Simulation summary

Within PBEsol, tetragonal ordered Hf0.25Zr0.75O2 (space group P4/mmm, tetragonal) (at 2.5 GPa) is found to have a unit cell dimension a of 3.563 Å, a lattice parameter c of 10.08 Å, a crystal density of 7.527 g/cm3, an average nearest-neighbor distance ⟨dNN⟩ of 2.180 Å, a shortest O–X distance (X in the first shell) of 2.174 Å and a distance from O to its farthest first-shell neighbor of 2.186 Å. monoclinic CoFe (space group Cm, monoclinic) (+0.8% uniaxial strain along [100]) was studied in PBEsol, where its unit cell dimension a equals 8.922 Å, its lattice parameter b equals 2.778 Å, its lattice parameter c equals 5.580 Å, its crystal density equals 8.715 g/cm3, its average nearest-neighbor distance ⟨dNN⟩ equals 2.410 Å and its shortest Fe–X distance (X in the first shell) equals 2.404 Å. As measured, unstrained CoFe (phase not stated) has a density of 8.3 g/cm³ (Permendur, nominal 50% Co). orthorhombic Na2AuP (space group Cmcm, orthorhombic) (-0.5% uniaxial strain along [001]) was studied in PBE, where its unit cell dimension a equals 8.749 Å, its lattice parameter b equals 6.804 Å, its lattice parameter c equals 5.935 Å, its crystal density equals 5.150 g/cm3, its average nearest-neighbor distance ⟨dNN⟩ equals 2.674 Å and its shortest P–X distance (X in the first shell) equals 2.409 Å. trigonal TaSi2C3 (space group P3m1, trigonal) was studied in r²SCAN, where its unit cell dimension a equals 3.172 Å, its lattice parameter c equals 16.00 Å, its crystal density equals 6.507 g/cm3, its average nearest-neighbor distance ⟨dNN⟩ equals 1.937 Å, its shortest Ta–X distance (X in the first shell) equals 2.028 Å and its distance from Ta to its farthest first-shell neighbor equals 2.156 Å. Within PBEsol, tetragonal Ge3C (space group P-4m2, tetragonal) (+1.2% biaxial strain in the (110) plane) is found to have a unit cell dimension a of 3.625 Å, a lattice parameter c of 10.41 Å, a crystal density of 5.579 g/cm3, an average nearest-neighbor distance ⟨dNN⟩ of 2.201 Å, a shortest Ge–X distance (X in the first shell) of 2.087 Å and a distance from Ge to its farthest first-shell neighbor of 2.390 Å. Within PBEsol, hexagonal YNbN2S (space group P-6m2, hexagonal) is found to have a unit cell dimension a of 3.641 Å, a lattice parameter c of 12.65 Å, a crystal density of 5.530 g/cm3, an average nearest-neighbor distance ⟨dNN⟩ of 2.185 Å, a shortest S–X distance (X in the first shell) of 2.773 Å and a distance from S to its farthest first-shell neighbor of 2.889 Å. tetragonal Pb4SnSe5 (space group I4/mmm, tetragonal) (+1.2% biaxial strain in the (001) plane) was studied in PBEsol, where its unit cell dimension a equals 4.343 Å, its lattice parameter c equals 30.33 Å, its crystal density equals 7.791 g/cm3, its average nearest-neighbor distance ⟨dNN⟩ equals 3.016 Å, its shortest Sn–X distance (X in the first shell) equals 2.979 Å and its distance from Sn to its farthest first-shell neighbor equals 3.071 Å. Within PBEsol, orthorhombic GaVS4 (space group Cmmm, orthorhombic) (at 6 GPa) is found to have a unit cell dimension a of 7.707 Å, a lattice parameter b of 8.028 Å, a lattice parameter c of 3.333 Å, a crystal density of 4.008 g/cm3, an average nearest-neighbor distance ⟨dNN⟩ of 2.282 Å and a shortest Ga–X distance (X in the first shell) of 2.297 Å. orthorhombic SrPbZrTiO6 (space group Pmm2, orthorhombic) (+1.5% uniaxial strain along [001]) was studied in PBE, where its unit cell dimension a equals 5.661 Å, its lattice parameter b equals 5.685 Å, its lattice parameter c equals 4.352 Å, its crystal density equals 6.282 g/cm3, its average nearest-neighbor distance ⟨dNN⟩ equals 2.063 Å and its shortest Zr–X distance (X in the first shell) equals 2.003 Å. Within PBE, CaYAl8 (space group Cmmm) (+1.2% uniaxial strain along [010]) is found to have a unit cell dimension a of 5.965 Å, a lattice parameter b of 11.58 Å, a lattice parameter c of 5.940 Å, a crystal density of 2.792 g/cm3, an average nearest-neighbor distance ⟨dNN⟩ of 2.723 Å and a shortest Y–X distance (X in the first shell) of 3.227 Å. trigonal TaNbCN (space group P3m1, trigonal) (-1.2% biaxial strain in the (0001) plane) was studied in PBEsol, where its unit cell dimension a equals 2.973 Å, its lattice parameter c equals 5.484 Å, its crystal density equals 11.86 g/cm3, its average nearest-neighbor distance ⟨dNN⟩ equals 2.187 Å, its shortest Nb–X distance (X in the first shell) equals 2.180 Å and its distance from Nb to its farthest first-shell neighbor equals 2.219 Å. Within PBE+D3(BJ), monoclinic HfSnS2Se2 (space group Pm, monoclinic) is found to have a unit cell dimension a of 5.969 Å, a lattice parameter b of 3.676 Å, a lattice parameter c of 6.538 Å, a crystal density of 6.011 g/cm3, an average nearest-neighbor distance ⟨dNN⟩ of 2.579 Å and an interaxial angle β in the conventional cell of 91.13 degrees. tetragonal ordered Hf0.5Zr1.5Au3In3 (space group I-42m, tetragonal) (-0.8% biaxial strain in the (001) plane) was studied in PBE, where its unit cell dimension a equals 6.044 Å, its lattice parameter c equals 17.81 Å, its crystal density equals 11.86 g/cm3, its average nearest-neighbor distance ⟨dNN⟩ equals 3.015 Å, its shortest In–X distance (X in the first shell) equals 3.007 Å and its distance from In to its farthest first-shell neighbor equals 3.127 Å. rhombohedral MnS (space group R-3m, rhombohedral) was studied in PBE, where its unit cell dimension a equals 3.641 Å, its lattice parameter c equals 8.828 Å, its crystal density equals 4.276 g/cm3 and its average nearest-neighbor distance ⟨dNN⟩ equals 2.566 Å. In experiments on MnS (Fm-3m), the density is 3990 kg/m³ (298 K). Within PBE, monoclinic ordered Ta0.875Nb0.125C (space group C2/m, monoclinic) (+1% biaxial strain in the (001) plane) is found to have a unit cell dimension a of 20.98 Å, a lattice parameter b of 3.195 Å, a lattice parameter c of 5.449 Å, a crystal density of 13.29 g/cm3, an average nearest-neighbor distance ⟨dNN⟩ of 2.239 Å and a shortest Nb–X distance (X in the first shell) of 2.257 Å. cubic AlVRe2 (space group F-43m, cubic) was studied in PBEsol, where its unit cell dimension a equals 6.075 Å, its crystal density equals 13.34 g/cm3, its average nearest-neighbor distance ⟨dNN⟩ equals 2.631 Å, its shortest Al–X distance (X in the first shell) equals 2.631 Å and its distance from Al to its farthest first-shell neighbor equals 2.631 Å. tetragonal Fe13Mn3 (space group P4/mmm, tetragonal) was studied in PBEsol, where its unit cell dimension a equals 5.577 Å, its lattice parameter c equals 5.530 Å, its crystal density equals 8.599 g/cm3, its average nearest-neighbor distance ⟨dNN⟩ equals 2.405 Å, its shortest Fe–X distance (X in the first shell) equals 2.401 Å and its distance from Fe to its farthest first-shell neighbor equals 2.415 Å. Within PBE+D3(BJ), TaMoAs2Cl2 (space group Cm) (-2.4% uniaxial strain along [001]) is found to have a unit cell dimension a of 12.27 Å, a lattice parameter b of 3.272 Å, a lattice parameter c of 5.594 Å, a crystal density of 7.562 g/cm3, an average nearest-neighbor distance ⟨dNN⟩ of 2.461 Å and a shortest Cl–X distance (X in the first shell) of 2.419 Å. orthorhombic ordered Cd0.25Mg0.75S0.5Se0.5 (space group Cmm2, orthorhombic) (+1.5% biaxial strain in the (001) plane) was studied in PBEsol, where its unit cell dimension a equals 8.368 Å, its lattice parameter b equals 8.379 Å, its lattice parameter c equals 5.694 Å, its crystal density equals 3.389 g/cm3, its average nearest-neighbor distance ⟨dNN⟩ equals 2.502 Å and its shortest Se–X distance (X in the first shell) equals 2.561 Å. Within PBE, orthorhombic CuSn4 (space group Ccce, orthorhombic) (-2% biaxial strain in the (001) plane) is found to have a unit cell dimension a of 6.322 Å, a lattice parameter b of 11.66 Å, a lattice parameter c of 6.511 Å, a crystal density of 7.450 g/cm3, an average nearest-neighbor distance ⟨dNN⟩ of 2.793 Å and a shortest Sn–X distance (X in the first shell) of 2.793 Å. Within PBEsol, alpha-Zr2N2S (+2.4% biaxial strain in the (11-20) plane) is found to have a unit cell dimension a of 3.642 Å, a lattice parameter c of 6.523 Å, a crystal density of 5.494 g/cm3, an average nearest-neighbor distance ⟨dNN⟩ of 2.262 Å, a shortest N–X distance (X in the first shell) of 2.121 Å and a distance from N to its farthest first-shell neighbor of 2.196 Å. When unstrained Zr2N2S (P-3m1) is measured, a = 3.605, c = 6.412 Å (diffraction). Ge2CSe6 (space group C222) (at 1.5 GPa) was studied in PBE, where its unit cell dimension a equals 6.312 Å, its lattice parameter b equals 12.22 Å, its lattice parameter c equals 6.909 Å, its crystal density equals 3.933 g/cm3, its average nearest-neighbor distance ⟨dNN⟩ equals 2.181 Å and its shortest C–X distance (X in the first shell) equals 2.005 Å. La3Pd5Ni2As4 (space group C2/m) was studied in PBE, where its unit cell dimension a equals 16.03 Å, its lattice parameter b equals 4.229 Å, its lattice parameter c equals 9.548 Å and its interaxial angle β in the conventional cell equals 126.5 degrees. Within PBEsol, orthorhombic PbZrO3 (space group Amm2, orthorhombic) (+0.5% biaxial strain in the (010) plane) is found to have a unit cell dimension a of 4.138 Å, a lattice parameter b of 5.840 Å, a lattice parameter c of 6.025 Å, a crystal density of 7.900 g/cm3, an average nearest-neighbor distance ⟨dNN⟩ of 2.099 Å and a shortest O–X distance (X in the first shell) of 2.016 Å. As measured, PbZrO3 (Amm2) has a = 4.134, b = 5.89, c = 5.897 Å (diffraction, on the paper's own axes). As measured, unstrained PbZrO3 (Pbam) has a density of 8.3 g/cm³.